According to DFT-HSE06, tetragonal silver gold sulfide (AgAuS) [I41/amd] has a theoretical bandgap of 2.70 eV.
According to DFT-PBE, orthorhombic MgGe2F6 [Pnnm] has a magnetic moment of 0.00 μB/atom.
At the r2SCAN+rVV10 level, CsKGeI6 [I-4] shows a formation energy of -0.88 eV/atom.
According to DFT-r2SCAN, hexagonal potassium copper telluride (KCuTe) [P63/mmc] has a volumetric mass density of 4.45 g/cc, a formation energy with respect to competing phases of -18 meV per atom and a cohesive energy Ec of 3.04 eV/atom.
At the PBEsol+U+V level, orthorhombic rubidium iron oxide (RbFeO2) [P212121] (element: Fe) shows a mean linear-response U of 6.43 eV, a metal–ligand Hubbard ⟨V⟩ (LR) of 1.64 eV and a d-projected weight at the valence-band maximum (VBM) within PBEsol+U+V of 13 %.
At the GW (G₀W₀@r2SCAN) level, SiHCl3 [Pnma] (start: r²SCAN) shows a theoretical bandgap of 9.80 eV.
According to r2SCAN+U, V2F9 [P1] (element: Li) has an average binding energy Eb of Li in the voids of the host lattice of 5.27 eV/atom, an average Li intercalation voltage of 5.27 V, a volume expansion upon Li insertion of 2.1 %, a number of Li atoms inserted per formula unit of 1 and an energy of the Li-filled structure relative to competing phases of -4 meV per atom.
According to DFT-r2SCAN, trigonal scandium copper phosphide (ScCu3P2) [P-3m1] has a volumetric mass density of 5.93 g/cc, a cohesive energy Ec of 4.31 eV/atom and a DOS at EF of 0.069 per eV per atom.
At the HSEsol level, rhombohedral potassium praseodymium sulfide (KPrS2) [R-3m] (remark: 4f levels left out) shows a theoretical bandgap of 3.02 eV.
According to HSEsol, BaMg2CdTe4 [I-42m] has a cell volume per atom of 33.2 Å^3/atom.
At the r2SCAN+U level, NaCuNiF6 [R3] shows a formation energy of -2.21 eV/atom.
At the DFT-r2SCAN level, hexagonal scandium ruthenium phosphide (ScRu6P4) [P-6m2] shows a cell volume per atom of 13.6 Å^3/atom.
According to DFT-r2SCAN, hexagonal yttrium magnesium germanide (YMgGe) [P-62m] has a formation energy of -0.68 eV/atom.
According to r2SCAN+U+rVV10, monoclinic gallium molybdenum oxide (GaMoO3) [C2/m] has a formation energy of -2.06 eV/atom.
At the DFT-r2SCAN level, monoclinic bismuth magnesium mercury sulfide (Bi2MgHgS5) [C2/m] shows a volumetric mass density of 6.11 g/cc, a formation energy with respect to competing phases of 36 meV per atom and a cohesive energy Ec of 3.03 eV/atom.
According to DFT-r2SCAN, tetragonal Ni2CuZn intermetallic [P4/mmm] has a volumetric mass density of 9.12 g/cc, a cohesive energy Ec of 3.76 eV/atom and a DOS at EF of 0.59 per eV per atom.
At the rev-vdW-DF2 level, CuBr [I4/m] shows a magnetic moment of 0.00 μB/atom.
At the DFT-r2SCAN level, TlCuPSe3 [P21/c] shows a magnetic moment of 0.00 μB/atom.
According to r2SCAN+rVV10, SnF4 [P4/mbm] has a magnetic moment of 0.00 μB/atom.
According to rev-vdW-DF2, rhombohedral InTeI [R-3m] has a magnetic moment of 0.00 μB/atom.
According to DFT-r2SCAN, trigonal MnFeBe4 intermetallic [P-3m1] has a cell volume per atom of 8.9 Å^3/atom.
At the DFT-r2SCAN level, HfNbRh4B4 [P1] shows a formation energy of -0.71 eV/atom.
According to DFT-HSE06, monoclinic LiC2O2 [C2/m] has a theoretical direct band gap of 4.05 eV.
According to DFT-r2SCAN, tetragonal Sc4NiPt intermetallic [I422] has a theoretical bandgap of 0.00 eV.
At the DFT-r2SCAN level, Be2SiO4 [I-4] shows an elastic shear modulus of 106 GPa and a Young's modulus (Y) of 260 GPa. When Be2SiO4 (R-3) is measured, the shear modulus is 98.9 GPa (isotropic average of measured elastic constants).
At the DFT-PBE level, CeRu2Si2 [I4/mmm] shows a magnetic moment of 0.00 μB/atom.
At the DFT-HSE06 level, orthorhombic ordered K0.5Li0.5F [Pna21] shows a theoretical direct band gap of 8.68 eV.
At the DFT-r2SCAN level, cubic manganese chromium nitride (Mn2CrN4) [Fd-3m] shows a volumetric mass density of 5.32 g/cc, a formation energy with respect to competing phases of 140 meV per atom, a cohesive energy Ec of 4.60 eV/atom and a DOS at EF of 0.31 per eV per atom.
According to r2SCAN+rVV10, orthorhombic cesium aluminum rhodium fluoride (Cs3Al4Rh2F21) [Cmcm] has a cell volume per atom of 14.5 Å^3/atom.
At the r2SCANh level, monoclinic rubidium lutetium tungsten oxide (RbLuW2O8) [C2/c] shows a magnetic moment of 0.00 μB/atom.
According to DFT-r2SCAN, trigonal V2CH [P3m1] has a cell volume per atom of 8.7 Å^3/atom.
According to DFT-PBE, orthorhombic Mn2NCl [Pna21] has a cell volume per atom of 16.6 Å^3/atom.